Computed values

[DD-r2SCANH] Al3BO6 (No. 4): calculated band gap = 9.88 eV
[an optimally tuned hybrid with spin-orbit coupling] cesium titanium iodide Cs2TiI6 (No. 225): calculated band gap = 2.64 eV; vs experiment: optical gap = 1.02 eV (powder, indirect optical onset)